Simulation summary

Within RS-DDH, Rb4Cl3Br in I4/mmm is found to have a calculated maximum gap around the Fermi energy of 7.944 eV and a calculated energy gap between occupied and unoccupied states of 7.944 eV.

Within DFT-PBEsol, Cd₅ZnSTe₅ in No. 25 is found to have a calculated maximum gap around the Fermi energy of 0.599 eV and a calculated energy gap between occupied and unoccupied states of 0.599 eV.

The neutral point defect V(In) (4-fold site) in a sheet of Zn₂In₂S₅ (36-atom cell) was studied in DFT-r2SCAN (remark: doubtful: the moment doesn't fit the electron count, so bands are partly filled on this k-mesh), where its calculated maximum gap around the Fermi energy equals 2.158 eV and its calculated energy gap between occupied and unoccupied states equals 0.000 eV.

The point defect O(F) (next to 2 Ni and 1 Zn) in SrNi₂ZnF₈ in No. 65 (1 in 32) was studied in DSH, where its calculated maximum gap around the Fermi energy equals 7.981 eV, its calculated energy gap between occupied and unoccupied states equals 7.981 eV, its total magnetic moment per cell equals 17 Bohr magnetons and its largest local magnetic moment (spin contribution) equals 1.879 Bohr magnetons.

I substituting for S (site 2 of 3) in Cd6S5Se in C222 (1 in 10) was studied in DFT (LDA), where its calculated maximum gap around the Fermi energy equals 0.720 eV and its calculated energy gap between occupied and unoccupied states equals 0.000 eV.

The point defect S(O) (site 2 of 3) in ZnTa₂O₆ (zinc tantalate) in No. 44 (1 in 24) was studied in DFT-PBEsol, where its calculated maximum gap around the Fermi energy equals 1.688 eV and its calculated energy gap between occupied and unoccupied states equals 1.688 eV. In the lab, undoped ZnTa2O6 (Pbcn) shows a band gap of 4.36 eV.

beta-NaFeO2-type magnesium tin nitride was studied in MS2, where its calculated maximum gap around the Fermi energy equals 1.311 eV and its calculated energy gap between occupied and unoccupied states equals 1.311 eV. When MgSnN2 (alloy, Fm-3m) is measured, the band gap is 2.3 eV.

Pb substituting for Tl in Na2AgTlF6 in R3 (1 in 4) was studied in r²SCAN+rVV10, where its calculated maximum gap around the Fermi energy equals 1.736 eV and its calculated energy gap between occupied and unoccupied states equals 0.000 eV.

The neutral point defect V(Y) in SrYCuS₃ in No. 11 (36-atom cell) was studied in AM05, where its calculated maximum gap around the Fermi energy equals 1.209 eV and its calculated energy gap between occupied and unoccupied states equals 0.000 eV.

Within DFT-HSE06, the neutral point defect V(Li) in B3 lithium chloride (54-atom cell) (remark: doubtful: the run may have ended in a false, metastable or unconverged electronic or spin state) is found to have a calculated maximum gap around the Fermi energy of 5.344 eV, a calculated energy gap between occupied and unoccupied states of 1.978 eV and a largest local magnetic moment (spin contribution) of 0.165 Bohr magnetons. In experiments on undoped LiCl (NaCl structure, Fm-3m), the band gap is 9.4 eV.

Within DD-PBE0, the point defect Cl(S) in Al₂SSe₂ in No. 109 (1 in 6) (remark: doubtful: a missing or small moment may come from starting with too little spin, or none) is found to have a calculated maximum gap around the Fermi energy of 2.773 eV, a total magnetic moment per cell of 0.000 Bohr magnetons and a largest local magnetic moment (spin contribution) of 0.000 Bohr magnetons.

The point defect As(Se) (site 1 of 4) in Pb₇S₃Se₄ in No. 8 (1 in 12) was studied in DFT-HSE06, where its calculated maximum gap around the Fermi energy equals 0.555 eV and its calculated energy gap between occupied and unoccupied states equals 0.000 eV.